Calculated properties

HfZr2TiSi8 in Amm2 / GGA-PBEsol / formation energy: -0.70 eV per atom
Fe3Co5 in Pm / EAM (force field) (remark: doubtful) / lowest optical phonon at the zone centre (negative if imaginary): 39.96 cm⁻¹
Cu3TaAs2I2 in Cm / GGA-PBEsol / formation energy: -0.03 eV per atom
bcc Fe, +2.4% uniaxial strain along [001] / EAM (force field) / volume: 11.7 Å³ per atom; vs lab value: unstrained Fe (Im-3m): volume = 11.76 Å³/atom (298 K, diffraction)
ordered Hf0.5Ti0.5N in C2 / MS2 / density of states within about 0.4 eV of the Fermi level: 0.375 states/eV per atom
GeSi3 in R3m, +2.4% biaxial strain in the (0001) plane, other dimensions held / GFN1-xTB (tight binding) (remark: without LO-TO splitting) / highest zone-center phonon: 393 cm⁻¹; vs lab value: Si0.75Ge0.25 (diamond-type random alloy, Fd-3m): highest zone-centre phonon = 502 cm⁻¹ (film, 300 K, Raman scattering)
Sc2GeSb2Se7 in P-3m1 / vdW-DF-C09 / electron effective mass: 0.31 electron masses
VTi3Si4 in Pmmm / GGA-PBE / volume: 14.2 Å³ per atom
SnSi4C3Ge2 in R3m / GFN1-xTB (tight binding) / lowest optical phonon at the zone centre (negative if imaginary): 43.44 cm⁻¹
Sc2InN3 in P-3m1, -1.2% biaxial strain in the (0001) plane / PET-MAD-S 1.6 (machine-learned potential) / volume: 11.5 Å³ per atom
Sn3Se2S4 in P-1 / HSE06@PBE / calculated band gap: 1.84 eV
BaSi in Cmcm / GGA-PBEsol (remark: doubtful) / mean Fermi velocity: 2.715 10⁵ m/s